| Formula | Symmetry | System | Theory | Remark | Result | lab value |
|---|---|---|---|---|---|---|
| AlSc2Cu3O6 | C2/m, monoclinic | using the Cu3In2AlO6 cell parameters | PBE | - | average nearest-neighbor distance ⟨dNN⟩ 1.941 Å; average of the 6 shortest interatomic distances from the Sc site 2.169 Å | - |
| PdMn | P4/mmm | - | PBEsol | not the ground state | mass density 9.284 g cm⁻³; average nearest-neighbor distance ⟨dNN⟩ 2.667 Å; lattice parameter a 2.938 Å; c-axis length 3.343 Å; average of the 12 shortest interatomic distances from the Mn site 2.757 Å | a = 2.877, c = 3.585 Å (diffraction) |